| formula | space group | case | experiment | functional | volume [Å³/atom] |
|---|---|---|---|---|---|
| hcp Y | - | - | volume 33.79 Å³/atom (diffraction) | GGA-PBE | 33.0 |
| Ge₃Si | P-4m2 | uniaxial strain ε = +3% along [001] | - | GFN1-xTB (tight binding) | 24.0 |
| C15 LuRh2 | Fd-3m | - | volume 17.04 Å³/atom (diffraction) | DFT-LDA | 16.3 |
| antifluorite Li₂Te | Fm-3m | - | volume 22.93 Å³/atom (diffraction) | PBEsol+D3(BJ) | 20.9 |
| antifluorite Mg₂Si | - | -0.8% isotropic strain within the (001) plane | unstrained Mg2Si (Fm-3m): volume 21.22 Å³/atom (diffraction) | r²SCAN+D3(BJ) | 20.6 |
| C54 TiSi2 | Fddd | +1.5% uniaxial strain along [010] | unstrained TiSi2 (Fddd): volume 14.14 Å³/atom (diffraction) | DFT-LDA | 13.7 |
| rock-salt MgS | Fm-3m | at 10 GPa | MgS (Fm-3m) at ambient pressure: volume 17.61 Å³/atom (diffraction) | PW91 | 16.1 |
| LiH | Fm-3m | - | volume 8.16 Å³/atom (diffraction) | GGA-PBE | 8.0 |
| cubic NbC | - | -0.8% isotropic strain within the (001) plane | unstrained NbC (Fm-3m): volume 11.16 Å³/atom (diffraction) | revPBE | 11.2 |
| Hf₂Ni | I4/mcm | - | volume 17.95 Å³/atom (diffraction) | PET-OMat-S (machine-learned potential) | 17.8 |
| rock-salt AgBr | - | - | volume 24.04 Å³/atom (diffraction) | GGA-PBEsol | 22.8 |
| ZrPtGe | F-43m | at 3 GPa | ZrPtGe (Pnma) at ambient pressure: volume 16.91 Å³/atom (295 K, diffraction) | DFT-LDA | 18.4 |
| hcp Mg | P6₃/mmc | - | volume 23.79 Å³/atom (diffraction) | EAM (force field) | 23.1 |
| TiAlN2 | P4/mmm | - | - | PET-OMAD-S (machine-learned potential) | 9.0 |
| rock-salt ScS | - | - | volume 17.23 Å³/atom (diffraction) | SevenNet-0 (machine-learned potential) | 17.8 |
| NaCl-type ScAs | - | - | volume 20.39 Å³/atom (diffraction) | GGA-PBEsol | 19.8 |
| YGa₂ | P6/mmm | -0.75% isotropic strain within the (11-20) plane | unstrained YGa2 (P6/mmm): volume 21.05 Å³/atom (diffraction) | GGA-PBEsol | 20.0 |
| hcp Zn | - | +4.5% isotropic strain within the (11-20) plane | unstrained Zn (P63/mmc): volume 15.21 Å³/atom (diffraction) | DFT-LDA | 14.8 |
| Ge-I | - | - | volume 22.64 Å³/atom (298 K, diffraction) | GFN1-xTB (tight binding) | 24.4 |
| MgZnO₂ | R3m | - | - | GGA-PBEsol | 11.9 |
| GaBP₂ | P-4m2 | - | - | PET-OMAD-S (machine-learned potential) | 15.4 |
| B₄As₃N | P-43m | - | - | PET-OMAD-S (machine-learned potential) | 11.5 |
| C | R-3m | -3% isotropic strain within the (0001) plane | unstrained C (Fd-3m): volume 5.67 Å³/atom (303 K, diffraction) | r²SCAN+rVV10 | 8.4 |
| rock-salt SnAs | Fm-3m | at 1.5 GPa | - | WC | 22.9 |